First-principles data

According to PBE, lutetium gold germanide (LuAuGe) in P6₃mc (remark: doubtful) has a density of states within about 0.2 eV of the Fermi level of 0.153 states/eV per atom.
At the r²SCAN level, the (110) surface of anatase IrO2 in I41/amd (6.8 Å film) shows a mean distance to the nearest neighbour of 1.917 Å, a distance between the film's outermost nuclei of 5.294 Å and a shortest distance between two atoms of 1.890 Å.
When Mg0.5Zn0.5O (alloy) is measured, the band gap is 4.5 eV (film, metastable solid solution). At the HSE06@PBE level, a (010) slab of ordered Mg₀.₅Zn₀.₅O in Cm (4.9 Å film) shows a calculated band gap of 3.9 eV.
At the PBE level, a (111) slab of intermetallic YSn₃ in Pm3̄m (5.3 Å film) (remark: doubtful) shows a density of states within about 0.2 eV of the Fermi level of 0.504 states/eV per atom.
According to PBE+D3(BJ), a sheet of AuGaS2 in R3m (4 layers) has a density of states within about 0.2 eV of the Fermi level of 0.239 states/eV per atom.
According to RPBE+D3, a Mg atom occupying a Ga lattice site (Mg_Ga) (3-fold site) in Al1 As1 Ga1 N1 in P3m1 (25% Mg) (remark: doubtful) has a density of states within about 0.4 eV of the Fermi level of 0.171 states/eV per atom.
At the PBEsol level, a Zn atom occupying an In lattice site (Zn_In) (site 1 of 2) in copper indium telluride (CuIn₂Te₄) in I4̄ (1 in 10) (remark: doubtful) shows a density of states within about 0.4 eV of the Fermi level of 0.474 states/eV per atom.
In experiments on Mg (P63/mmc), the mean surface energy is 0.79 J/m². According to EAM (force field), a (112̄0) slab of elemental magnesium (Mg) in R3̄m (9.6 Å film) has a surface energy of 0.4 J/m².
At the PBEsol level, neutral Cu at an interstitial site (Cuᵢ) in C4 Si2 Ta1 W1 in P3m1 (32-atom cell, from the pure elements) (remark: doubtful: it includes the strain energy of another functional's geometry) shows a formation energy of 1.8 eV.
According to PBE, a (001) slab of intermetallic CuAl₄ in C2/m (17.8 Å film) has a calculated band gap of 0.0 eV.
At the PBEsol level, a (100) slab of Ge1 Si1 W1 (about 8 Å thick) shows a work function of 4.9 eV.
According to PBEsol, the (11-20) surface of CdMnSe2 in R3m (4.3 Å film) has an ionization energy of 4.9 eV.
At the PET-OMat-S (machine-learned potential) level, neutral interstitial N (Nᵢ) in soda niter (NaNO₃) (30-atom cell, from the pure elements) shows a formation energy of 2.1 eV.
At the PBEsol level, a two-dimensional (2D) nanosheet of Bi6 S2 Se1 Te6 shows a mean distance to the nearest neighbour of 3.008 Å, a height between the outermost atoms of 7.072 Å, a lattice constant a of 7.333 Å, a mean distance from Se to its 6 nearest neighbours of 3.041 Å and a mean distance from S to its 6 nearest neighbours of 2.998 Å.
In the lab, PbS (Fm-3m) shows an electron affinity of 4.6 eV (300 K). According to PBEsol, the (001) surface of rock-salt PbS in Fm-3m (14.6 Å film) has an electron affinity of 3.6 eV.
According to PBE+D3(BJ), Nb1 S2 Se4 Ta1 W1 in Cm (remark: doubtful) has a density of states within about 0.2 eV of the Fermi level of 0.223 states/eV per atom.
At the PBEsol level, Ga substituting for Ge (next to 1 C) in Ge3Si2C in Cm (1 in 18) shows a density of states within about 0.4 eV of the Fermi level of 0.109 states/eV per atom.
At the rVV10 level, a neutral Cl monovacancy (V_Cl) (site 1 of 3) in protactinium(V) chloride (PaCl₅) in C2/c (36-atom cell) shows a net spin moment of the cell of 1 μB and a largest spin moment on one atom of 0.208 μB.
According to PET-OMAD-S (machine-learned potential), gallium aluminum phosphide (Ga₄Al₃P₇) in R3m has an elastic constant C44 of 38.34 GPa, a Poisson's ratio (Hill average) of 0.269 and a Vickers hardness (empirical estimate) of 6.631 GPa.
According to PBEsol, a neutral Cu monovacancy (V_Cu) (next to 4 Al and 8 Pt) in intermetallic Pt₅AgCu₃Al₃ in P2/m (24-atom cell) has a mean outward shift of the defect site's first shell of neighbours of -0.031 Å and a largest shift of a host atom of 0.122 Å.
At the r²SCAN level, a (112̄0) slab of Br1 Cr1 Li1 P1 in P3m1 (7.0 Å film) shows an electron affinity of 4.5 eV.
According to PBEsol, a (112̄0) slab of As1 Br1 Cd2 in P3m1 (8.3 Å film) has a surface energy of 0.3 J/m².
At the PBE level, magnesium zinc mercury telluride (MgZnHg₂Te₄) in I4̄ shows an electron effective mass of 0.05 electron masses.
According to vdW-DF-cx, a two-dimensional (2D) nanosheet of vulcanite (cupric telluride) (3 layers) has a density of states within about 0.2 eV of the Fermi level of 0.348 states/eV per atom.
According to HSEsol, a (111) slab of cesium chlorostannate (Cs₂SnCl₆) in Fm3̄m (11.5 Å film) has an ionization energy of 7.8 eV.
According to PBE, a (0001) slab of hexagonal lanthanum trichloride (4.4 Å film) has an electron affinity of 3.7 eV.
According to HSE06@PBE, a (001) slab of magnesium zirconium oxide (MgZr₂O₅) in Cmcm (15.6 Å film) has an ionization energy of 6.6 eV.
According to r²SCAN+D3(BJ), Cd1 H4 O4 Zn1 in P2/m has an electron effective mass of 0.34 electron masses.
Measurements on NiSb2 (Pnnm) find a volume of 20.95 Å³/atom (diffraction). At the PET-OMat-S (machine-learned potential) level, marcasite-type nickel diantimonide shows a volume of 21 Å³ per atom.
According to PW91, bismuth iron nickel sulfide (Bi₃Fe₂NiS₈) in R3m (remark: doubtful: it includes the strain energy of another functional's geometry) has an energy of mixing from Bi3Fe3S8 and Bi3Ni3S8 in the R-3m structure of -14.71 meV/atom.
Experimentally, WN (phase not stated) has a work function of 5 eV. According to PBEsol, a (112̄0) slab of δ-tungsten mononitride (10.0 Å film) has a work function of 4.5 eV.
According to WC, intermetallic PtAg₂Au₃ in P4mm has a density of states within about 0.4 eV of the Fermi level of 0.358 states/eV per atom.